Calculated properties

AlGaIn₂S₂Se₂ [Pm, #6] / SCAN+rVV10 / CBM effective mass: 0.20 mₑ
La-Ag-Mg-In compound LaAgMgIn₄ [P4/mmm, #123] / PET-OMAD-S (machine-learned potential) / bulk modulus K: 56 GPa
Ti3NbSi8 [Cm] / DFT-PBEsol / average DOS within approximately ±0.4 eV of the Fermi level: 0.347 states/eV per atom / Voigt–Reuss–Hill shear modulus: 111.3 GPa / polycrystalline Young's modulus (Hill): 267.3 GPa / largest normal-mode wavenumber at the simulation cell's Brillouin-zone center: 464.0 1/cm / energy relative to the composition-weighted average of NbSi₂ and TiSi₂ in their Cmcm forms: -2.712 meV atom⁻¹ / ν_H: 0.201
Rh-Sn compound RhSn₂ [I4/mcm, #140] / DFT-r2SCAN / ρ: 9.565 g/cm3 / average nearest-neighbour interatomic distance: 2.802 Å / cell length a: 6.433 Å / cell length c: 5.712 Å / average of the 10 shortest interatomic distances from the Rh site: 2.813 Å [experiment: a = 6.4, c = 5.64 Å (C16, above 500 C form); RhSn2 (CoGe2 type): density = 9.39 g/cm³ (low-temperature form)]
BiCa₂OSbSr₂ [I4mm, #107], uniaxial [001] strain of -1% / MACE-MPA-0 (machine-learned potential) / cell volume per atom: 28.7 Å^3/atom
Hf-Au-Ga compound HfAuGa [F4̄3m, #216] / WC / formation energy: -0.53 eV/atom
Hf4Si3Ge [Pm] / DFT-r2SCAN / average DOS within approximately ±0.4 eV of the Fermi level: 0.249 states/eV per atom / largest normal-mode wavenumber at the simulation cell's Brillouin-zone center: 406.7 1/cm / energy relative to the composition-weighted average of HfGe and HfSi in their Pnma forms: 4.942 meV atom⁻¹
Li₂ZrO₃ (lithium metazirconate) [Cmmm, #65] / SevenNet-0+D3(BJ) (machine-learned potential) / formation energy: -2.79 eV/atom [experiment: Li2ZrO3 (C2/c): formation enthalpy = -1777 kJ/mol (298.15 K, isoperibol solution calorimetry)]
calcium platinum nitride CaPtN [P4/mmm, #123] / rev-vdW-DF2 / cell volume per atom: 16.4 Å^3/atom
cadmium mercury sulfide CdHgS₂ [P4̄m2, #115], at 8 GPa / DFT-r2SCAN (remark: without LO-TO splitting) / ω_max(Γ): 322 1/cm
Al₃AsGa₅Sb₇ [Pm, #6] / DFT-PBEsol / CBM effective mass: 0.03 mₑ
Sc-Ni-Al compound ScNi₄Al [Cmmm, #65] / MACE-MPA-0 (machine-learned potential) / formation energy: -0.49 eV/atom
Br₂ClI₃KRbZr [P1, #1] / PBE0 / Voigt–Reuss–Hill shear modulus: 2.91 GPa / polycrystalline Young's modulus (Hill): 7.46 GPa / largest normal-mode wavenumber at the simulation cell's Brillouin-zone center: 298.6 1/cm / energy relative to the composition-weighted average of Rb₂ZrClI₃Br₂ and K₂ZrClI₃Br₂ in their Cm forms: 0.044 meV atom⁻¹ / ν_H: 0.280 / longitudinal sound velocity v_l (polycrystalline): 1.624 km s⁻¹
Ti-Rh-Cu-Al compound TiRhCu₂Al₈ [P422, #89] / PET-OMat-S (machine-learned potential) / bulk modulus K: 98 GPa
barium rhodium vanadium oxide Ba₂RhVO₆ [Fm3̄m, #225] / DFT (LDA) / bulk modulus K: 203 GPa
In2AlGaP2Sb2 [Pm] / rev-vdW-DF2 / formation energy: -0.16 eV/atom
indium gallium oxide InGaO₃ [R3c, #161], +1.5% equibiaxial strain in (0001), other strain components zero / PET-MAD-S 1.6 (machine-learned potential) / strain energy: 7.388 meV atom⁻¹ / half-trace of the in-plane stress tensor (compression negative): 6.988 GPa
AlLiO₈S₂ [C2/m, #12] / DFT-r2SCAN / lowest zone-center optical phonon frequency (negative if imaginary): 65.90 1/cm / mean clamped-ion dielectric constant: 2.508 / n_avg (long-wavelength limit, mean over directions): 1.584
Y2AuZn [P4/mmm] / DFT-HSE06 / cell volume per atom: 23.1 Å^3/atom
Mg-Cd-Pt-Zn compound Mg₂CdPt₃Zn₂ [Immm, #71] / DFT-HSE06 / formation energy: -0.68 eV/atom
strontium platinum antimonide SrPtSb [P6₃/mmc, #194] / PET-OMAD-S (machine-learned potential) / cell volume per atom: 26.4 Å^3/atom
Cs2AlCl5 [P4/mmm] / PBEsol+D3(BJ) / lowest zone-center optical phonon frequency (negative if imaginary): 55.95 1/cm
AsIn₃PSb [C222, #21] / DFT-HSE06 / formation energy: -0.27 eV/atom
CuGeP2 [I-42d], +2% biaxial strain in the (001) plane / PET-OMat-S (machine-learned potential) / lowest zone-center optical phonon frequency (negative if imaginary): 96.53 1/cm
In3P2As [P63mc] / DFT-PBEsol / bulk modulus K: 63 GPa
Ca-Cd compound Ca₃Cd [Pm3̄m, #221] / PBEsol+D3(BJ) / cell volume per atom: 30.4 Å^3/atom
zirconium titanium vanadium silicide ZrTiV₂Si₂ [P4mm, #99] / revTPSS / cell volume per atom: 15.2 Å^3/atom
MgPb₃S₂Se₂ [Pmm2, #25] / HISS / cell volume per atom: 25.8 Å^3/atom
La-Hf-Ga compound LaHf₂Ga₂ [I4/mmm, #139] / PET-OMat-S (machine-learned potential) / elastic stiffness coefficient c44: 44.39 GPa / ν_H: 0.339 / longitudinal sound velocity v_l (polycrystalline): 3.522 km s⁻¹ / polycrystalline transverse sound velocity: 1.739 km s⁻¹ / θ_D from elastic constants: 203.1 K
RhPt2Zn [C2/m] / vdW-DF2 / theoretical band gap E_g: 0.00 eV
As₂Cd₃O₈ [P1̄, #2] / HSEsol / CBM effective mass: 0.33 mₑ
W-Ti compound WTi₅ [C2/m, #12] / PET-OMat-S (machine-learned potential) / Voigt–Reuss–Hill shear modulus: 35.58 GPa / polycrystalline Young's modulus (Hill): 96.86 GPa / ν_H: 0.361 / longitudinal sound velocity v_l (polycrystalline): 4.861 km s⁻¹ / polycrystalline transverse sound velocity: 2.267 km s⁻¹ / θ_D from elastic constants: 296.1 K